| crystal | space group | system | method | remark | result | measured |
|---|---|---|---|---|---|---|
| Pb6SSe2Te3 | C2 | - | PBE | - | heat of formation -0.46 eV per atom | - |
| trigonal CdZn$_2$SSe$_2$ | No. 156 | at a pressure of 1.5 GPa | PBEsol | doubtful | average high-frequency dielectric constant 7.079 | - |
| α-Fe | - | - | SevenNet-l3i5 (machine-learned potential) | - | bulk modulus B 103 GPa | bulk modulus 169.8 GPa (293 K, soft) |
| monoclinic ordered In$_{0.5}$Ga$_{0.5}$N | No. 8 | - | PBEsol | - | calculated bandgap 0.42 eV | In0.5Ga0.5N (alloy, wurtzite, P63mc): band gap 1.75 eV (film, 295 K, optical absorption) |
| In2CuSn | C2/m | - | r2SCAN+D3(BJ) | doubtful: it includes the strain energy of another functional's geometry | heat of formation 0.15 eV per atom | - |
| orthorhombic lithium iron vanadium fluoride (Li$_2$FeVF$_7$) | No. 44 | - | r2SCAN | - | net magnetization 0.18 Bohr magnetons per atom | - |
| orthorhombic ordered Hf$_{0.25}$Zr$_{0.75}$O$_2$ | No. 38 | - | PBE | - | mean atomic volume 11.5 Å³/atom | - |
| trigonal ordered MoS$_{0.5}$Se$_{1.5}$ | No. 164 | -0.8% equibiaxial strain in (0001) | HSE06@PBE | - | calculated bandgap 0.89 eV | - |
| monoclinic BaNCTeCl | No. 11 | - | PBE | doubtful | direction-averaged hole mass m$_h$ (harmonic mean) 1.710 m_0 | - |
| cristobalite-type BAsO4 | I-4 | - | LDA | - | bulk modulus B 57 GPa | bulk modulus 49 GPa (powder, high-pressure X-ray diffraction) |
| Ca3NAs | Pnma | - | PBEsol | - | longest Ca–X distance (X = first-shell neighbor) 2.375 Å | - |
| tetragonal intermetallic PdPtZn$_2$ | No. 123 | - | PBEsol | - | density of electronic states g(E) within roughly 0.2 eV on either side of the Fermi level 0.322 states/eV per atom; mean magnitude of the group velocity on the Fermi surface 7.844 10⁵ m/s | - |
| monoclinic intermetallic MnFePd$_3$Co$_3$ | No. 10 | +4.5% equibiaxial strain in (010) | PBEsol | - | net magnetization 1.58 Bohr magnetons per atom | - |
| Pb5Sn2S5Se2 | R3m | - | LDA | - | heat of formation -0.55 eV per atom | - |
| tetragonal potassium lanthanum hafnium oxide (KLaHf$_2$O$_6$) | No. 123 | at a pressure of 1.5 GPa | PW91 | - | mean atomic volume 14.0 Å³/atom | - |
| wurtzite BeTe | - | -1.2% equibiaxial strain in (0001) | SevenNet-l3i5 (machine-learned potential) | - | strain energy E$_s$ 2.401 meV/atom; average in-plane normal stress (+ tensile, − compressive) -1.432 GPa | - |
| BeZn2S2Se | P3m1 | - | PBEsol | - | direction-averaged hole mass m$_h$ (harmonic mean) 0.379 m_0; isotropic shear modulus μ (Hill approximation) 37.01 GPa; VRH-averaged elastic modulus E 95.77 GPa; c$_{11}$ 128.8 GPa; c$_{12}$ 51.36 GPa | - |
| trigonal ordered Cd$_{0.25}$Zn$_{0.75}$Te | No. 156 | +2.4% equibiaxial strain in (0001) | PBEsol | - | lattice parameter along the a axis 4.453 Å; lattice parameter c 14.19 Å; calculated density 5.582 g/cm3; mean NN distance 2.664 Å; shortest Zn–neighbor distance in the first coordination shell 2.634 Å; longest Zn–X distance (X = first-shell neighbor) 2.695 Å | - |
| monoclinic Sn$_4$Ge$_3$Si$_5$ | No. 8 | - | PET-OMAD-S (machine-learned potential) | - | mean atomic volume 27.4 Å³/atom | - |
| orthorhombic CoNiGeSi | No. 26 | [001], [100] shear strain component = +3.6% | PET-OMAD-S (machine-learned potential) | - | strain energy E$_s$ 6.670 meV/atom; τ$_{shear}$ 4.824 GPa | - |
| rhombohedral gallium iron oxide (GaFeO$_3$) | No. 155 | -2.4% equibiaxial strain in (11$\bar{2}$0) | PBE | not the ground state | mean atomic volume 10.1 Å³/atom | - |
| Ge-I | - | - | PBE | - | bulk modulus B 60 GPa | bulk modulus 77.2 GPa |
| TiVO4 | - | sheet, +1.5% uniaxial strain in its plane, at right angles to a shortest lattice vector, other dimensions held | WC | - | work function 6.25 eV | - |
| wurtzite AlN | - | - | PET-MAD-S 1.6 (machine-learned potential) | - | c$_{44}$ 117.2 GPa; Poisson's ratio from the Hill-averaged bulk and shear moduli 0.230; theoretical Vickers hardness (H$_v$, empirical model) 19.16 GPa; longitudinal sound speed in the polycrystalline material 10.52 km s⁻¹; speed of sound (shear waves, polycrystal) 6.229 km s⁻¹; θ$_D$^el 941.0 K | C44 118 GPa, Poisson's ratio 0.25 (ceramic, hot-pressed), Knoop hardness 12 GPa (295 K), longitudinal speed of sound 10127 m/s (wurtzite), transverse speed of sound 6.4 km/s (from the single-crystal elastic constants), Debye temperature 988 K (300 K) |
| tetragonal silver indium telluride (AgInTe$_2$) | No. 115 | - | r2SCAN | - | θ$_D$^el 161.1 K | AgInTe2 (I-42d): Debye temperature 155.9 K (extrapolated to 0 K) |
| Heusler LiPd2Ge | Fm-3m | - | r2SCAN | - | bulk modulus B 135 GPa | - |
| YSc3Al2N6 | Cm | -1.5% uniaxial strain along [001] | LDA | - | calculated minimum vertical band gap 0.561 eV | - |
| YScInN3 | P3m1 | - | PET-OMat-S (machine-learned potential) | - | mean atomic volume 13.1 Å³/atom | - |
| tetragonal Ge$_5$Si | No. 119 | - | r2SCAN | - | lattice parameter along the a axis 3.982 Å; lattice parameter c 16.89 Å; calculated density 4.851 g/cm3; mean NN distance 2.431 Å | - |
| trigonal ordered Sn$_{0.75}$Si$_{1.25}$GeC | No. 156 | at a pressure of 5 GPa | PBEsol | - | mean atomic volume 16.7 Å³/atom | - |
| tetragonal Ge$_2$Si | No. 119 | +1% equibiaxial strain in (110) | GLLB-SC | - | effective mass of electrons 0.27 m_0 | - |
| Hf2ZrTiN4 | P2/m | - | LAK | - | calculated bandgap 0.00 eV | - |